Computed values

HSE06@PBE run on monoclinic SnSi₇C₈ [Pm, No. 6] finished: theoretical band gap = 2.47 eV
DFT-PBEsol run on tetragonal NiPtK₄H₄ [P4/mmm, No. 123], -3% uniaxial deformation along [110] (remark: doubtful: the gap is so narrow that the bands may be crossed or inverted) finished: theoretical band gap = 0.06 eV
GW (G0W0@PBE) run on orthorhombic OsPAs [Pmn2₁, No. 31], under 4 GPa pressure finished: theoretical band gap = 1.04 eV
PBE+D3 run on wurtzite GaSb, under 2 GPa pressure finished: theoretical band gap = 0.21 eV [measured: GaSb (P63mc): band gap 0.84 eV (nanostructure, monochromated valence EELS onset)]
DFT-PBE run on tetragonal Cu₃Pt₂Co₃ [P4̄m2, No. 115] finished: theoretical band gap = 0.00 eV
DFT-PBEsol run on monoclinic SnHfO₄ [P2₁/c, No. 14], +3% uniaxial deformation along [001] finished: theoretical band gap = 2.47 eV
MS2 run on Pb2Mn2PAs [Pmm2] finished: theoretical band gap = 0.00 eV
GW (G0W0@PBE) run on wurtzite GaAs, +1.5% uniaxial deformation along [0001] finished: theoretical band gap = 1.00 eV [measured: unstrained GaAs (zincblende, F-43m): band gap 1.4 eV]
GW (G0W0@PBE) run on γ-CuBr finished: theoretical band gap = 1.08 eV [measured: band gap 3.08 eV (γ, 0 K, direct)]
PBE0@PBE run on rocksalt AgI finished: theoretical band gap = 2.24 eV [measured: AgI (cubic): band gap 2.8 eV]
DFT-PBEsol run on monoclinic AlIn₆Sb₂As₅ [Cm, No. 8] finished: theoretical band gap = 0.00 eV
DFT-PBE run on hexagonal NbP [P6₃/mmc, No. 194] finished: theoretical band gap = 0.00 eV [measured: NbP (non-centrosymmetric tetragonal, I41md): band gap 0 eV (metallic, no gap)]